Task: estimate the optB88-vdW result for SnGaZn2Sr in Imm2, no. 44.
Answer: mean atomic volume 23.4 Å³ per atom

Task: estimate the r2SCAN result for CaRh3Sn2 in P6mm (remark: doubtful).
Answer: density of states within about 0.2 eV of the Fermi energy 0.443 states/eV per atom

Task: estimate the PBEsol+SOC result for W2MoTa in Fm-3m, no. 225 (remark: doubtful).
Answer: density of states within about 0.2 eV of the Fermi energy 0.388 states/eV per atom

Experiment gives In2Au2Ba (Pnma) a volume of 25.51 Å³/atom (293 K, diffraction).
Q: What does HSE12s give for In2Au2Ba in I4/mmm, no. 139?
A: The mean atomic volume is 26.6 Å³ per atom.